Ge5SiN8 (I-4), O substituting for N (next to 3 Ge), 1 in 16 by DFT-PBEsol => a-axis lattice constant 6.846 angstrom, unit cell dimension c 6.670 angstrom, average distance from the dopant site to its 3 nearest neighbors 1.928 angstrom, relative change in volume per atom 1.475 %
MoW3S5Se3 (Cm) by PBE+D3(BJ) => a-axis lattice constant 25.43 angstrom, b-axis length 3.198 angstrom, unit cell dimension c 5.531 angstrom, interaxial angle β in the conventional cell 102.0 °
BiPd (P63/mmc) by DFT-PBEsol => a-axis lattice constant 4.246 angstrom, unit cell dimension c 5.656 angstrom, mass per unit volume 11.86 g/cm3, mean nearest-neighbour distance 2.829 angstrom, shortest interatomic distance d_min 2.828 angstrom; vs measured: a = 4.23, c = 5.69 Å (sobolevskite), density 11.88 g/cm³ (sobolevskite, X-ray density)
TaK3O8 (I-42m) by DFT-r2SCAN => a-axis lattice constant 6.817 angstrom, unit cell dimension c 7.762 angstrom; vs measured: a = 6.79, c = 7.9 Å (K3CrO8 type)
AlAg (P4/mmm) by DFT-r2SCAN => a-axis lattice constant 2.840 angstrom, unit cell dimension c 12.30 angstrom
TiNbGe2Si2 (C2), W substituting for Nb, 16.7% W by DFT-PBEsol => a-axis lattice constant 4.855 angstrom, b-axis length 8.406 angstrom, unit cell dimension c 4.970 angstrom, average distance from the dopant site to its 10 nearest neighbors 2.712 angstrom, relative change in volume per atom -0.642 %
TaAlO4 (C2/m) by DFT-PBEsol => a-axis lattice constant 12.15 angstrom, b-axis length 3.782 angstrom, unit cell dimension c 6.454 angstrom; vs measured: a = 12.135, b = 3.776, c = 6.449 Å (database entry for the structure in Z. Anorg. Allg. Chem. 596, on the paper's own axes)
Ti3Mg2O8 (P63mc), Bi dopant on a Mg site (Bi_Mg) (4-fold site), on 1 of 4 sublattice sites by DFT-PBEsol => a-axis lattice constant 5.972 angstrom, unit cell dimension c 9.710 angstrom, average distance from the dopant site to its 4 nearest neighbors 2.160 angstrom, relative change in volume per atom 5.920 %
Cu3Co4 (P3m1) by DFT-PBEsol => a-axis lattice constant 2.470 angstrom, unit cell dimension c 28.57 angstrom
CrP (P63/mmc) by DFT (LDA) => a-axis lattice constant 3.018 angstrom, unit cell dimension c 5.905 angstrom, mass per unit volume 5.917 g/cm3, mean nearest-neighbour distance 2.284 angstrom, shortest interatomic distance d_min 2.284 angstrom; vs measured: CrP (Pnma): density 5.5 g/cm³ (single crystal, 300 K, electrolytic crystals, specific gravity)
Sn2Cu3Au3 (Amm2) by DFT-PBEsol => a-axis lattice constant 4.339 angstrom, b-axis length 6.051 angstrom, unit cell dimension c 10.08 angstrom
defect chalcopyrite Ga2HgS4, at a (001) biaxial strain of +1% by DFT-PBEsol => a-axis lattice constant 5.566 angstrom, unit cell dimension c 10.12 angstrom; vs measured: unstrained Ga2HgS4 (defect chalcopyrite, I-4): a = 5.507, c = 10.23 Å (298 K)
Ni, substitutional Cu atom (Cu_Ni), on 1 of 27 sublattice sites by DFT-PBE => a-axis lattice constant 3.522 angstrom, average distance from the dopant site to its 12 nearest neighbors 2.500 angstrom, relative change in volume per atom 0.323 %
GeHf5N8 (Pm) by DFT-PBEsol => a-axis lattice constant 7.976 angstrom, b-axis length 3.470 angstrom, unit cell dimension c 8.480 angstrom
WNbS3Se (P3m1), As dopant on a Se site (As_Se), dopant: As, 25% by PBE+D3(BJ) => a-axis lattice constant 3.263 angstrom, unit cell dimension c 12.04 angstrom, average distance from the dopant site to its 3 nearest neighbors 2.563 angstrom, relative change in volume per atom -0.607 %
ordered Ge1.5Si1.5N4 (Pm), Al dopant on a Si site (Al_Si) (site 2 of 3), on 1 of 6 sublattice sites by DFT (LDA) => a-axis lattice constant 7.813 angstrom, b-axis length 2.992 angstrom, unit cell dimension c 7.879 angstrom, average distance from the dopant site to its 4 nearest neighbors 1.819 angstrom, relative change in volume per atom 1.667 %
PbSb2O6-type CaSb2O6 by DFT-PBEsol => a-axis lattice constant 5.270 angstrom, unit cell dimension c 5.025 angstrom, mass per unit volume 5.215 g/cm3, mean nearest-neighbour distance 2.048 angstrom, shortest interatomic distance d_min 2.005 angstrom; vs measured: a = 5.24, c = 5.022 Å (294 K, diffraction)
AlInSeTe (P3m1), Co dopant on an In site (Co_In) (next to 1 Al and 3 Te), on 1 of 8 sublattice sites by rev-vdW-DF2 => a-axis lattice constant 4.022 angstrom, unit cell dimension c 16.94 angstrom, average distance from the dopant site to its 4 nearest neighbors 2.400 angstrom, relative change in volume per atom -3.276 %
HgZnSSe (Pmm2), Cl dopant on a Se site (Cl_Se), doped with 12.5% chlorine and biaxially strained by +3% in the (001) plane (tetragonal {001}) by DFT-PBEsol => a-axis lattice constant 4.137 angstrom, b-axis length 4.195 angstrom, unit cell dimension c 5.650 angstrom, average distance from the dopant site to its 4 nearest neighbors 2.774 angstrom, relative change in volume per atom 1.334 %
paraelectric SbSI (Pnma), Te substituting for I, 1 in 8 by r2SCAN+D3(BJ) => a-axis lattice constant 8.650 angstrom, b-axis length 4.087 angstrom, unit cell dimension c 10.16 angstrom, average distance from the dopant site to its 2 nearest neighbors 2.996 angstrom, relative change in volume per atom -0.554 %
double perovskite LaNaCs2Cl6, Sr dopant on a Na site (Sr_Na), on 1 of 4 sublattice sites by DFT-PBEsol => a-axis lattice constant 11.01 angstrom, average distance from the dopant site to its 6 nearest neighbors 2.767 angstrom, relative change in volume per atom 2.995 %
GaAl3N4 (P-43m), C substituting for N, 6.25% C by DFT-PBEsol => a-axis lattice constant 4.422 angstrom, average distance from the dopant site to its 4 nearest neighbors 1.957 angstrom, relative change in volume per atom 1.078 %
Al2GaInO6 (R3), Si dopant on an Al site (Si_Al) (site 2 of 2), on 1 of 8 sublattice sites by DFT-PBEsol => a-axis lattice constant 5.038 angstrom, unit cell dimension c 13.26 angstrom, average distance from the dopant site to its 6 nearest neighbors 1.839 angstrom, relative change in volume per atom 0.044 %
ScSbSeTe2 (R3m) by PBE+D3(BJ) => a-axis lattice constant 4.056 angstrom, unit cell dimension c 29.21 angstrom, mass per unit volume 5.996 g/cm3, mean nearest-neighbour distance 2.861 angstrom, mean layer spacing 9.736 angstrom
rhombohedral AlLaO3 (R-3c), Sc dopant on an Al site (Sc_Al), on 1 of 8 sublattice sites by DFT-PBEsol => a-axis lattice constant 5.406 angstrom, unit cell dimension c 13.14 angstrom, average distance from the dopant site to its 6 nearest neighbors 2.031 angstrom, relative change in volume per atom 2.788 %
GaAlIn2As3Sb (Pmm2), Pb dopant on an In site (Pb_In), on 1 of 8 sublattice sites by DFT-PBEsol => a-axis lattice constant 4.261 angstrom, b-axis length 8.461 angstrom, unit cell dimension c 6.035 angstrom, average distance from the dopant site to its 4 nearest neighbors 2.799 angstrom, relative change in volume per atom 1.452 %
Sn3Ge3Si4 (R3m), P substituting for Si (site 1 of 4), 25% P by DFT-PBEsol => a-axis lattice constant 4.168 angstrom, unit cell dimension c 49.71 angstrom, average distance from the dopant site to its 4 nearest neighbors 2.492 angstrom, relative change in volume per atom 0.035 %
ScNaCl4 (Pbcn) by DFT-PBE => a-axis lattice constant 6.340 angstrom, b-axis length 15.63 angstrom, unit cell dimension c 6.411 angstrom; vs measured: a = 6.188, b = 15.543, c = 6.367 Å (diffraction, on the paper's own axes)
ordered Ta0.8Nb0.2C (C2/m), W dopant on a Ta site (W_Ta) (site 2 of 2), on 1 of 12 sublattice sites by DFT-r2SCAN => a-axis lattice constant 10.48 angstrom, b-axis length 3.157 angstrom, unit cell dimension c 7.731 angstrom, average distance from the dopant site to its 6 nearest neighbors 2.229 angstrom, relative change in volume per atom -0.442 %
rutile-type ZrO2 by DFT-PBEsol => a-axis lattice constant 4.852 angstrom, unit cell dimension c 3.240 angstrom, mass per unit volume 5.364 g/cm3, mean nearest-neighbour distance 2.098 angstrom, shortest interatomic distance d_min 2.098 angstrom; vs measured: ZrO2 (monoclinic, P21/c): density 5.83 g/cm³
ordered Ge0.5Si0.5O2 (Cc) by DFT-PBE => a-axis lattice constant 11.63 angstrom, b-axis length 8.488 angstrom, unit cell dimension c 5.148 angstrom, mass per unit volume 2.380 g/cm3, mean nearest-neighbour distance 1.669 angstrom, interaxial angle β in the conventional cell 115.3 °
ThSb2 (Cmme), under +1.5% of biaxial strain in the (110) plane by DFT-PBEsol => a-axis lattice constant 6.136 angstrom, b-axis length 6.267 angstrom, unit cell dimension c 9.134 angstrom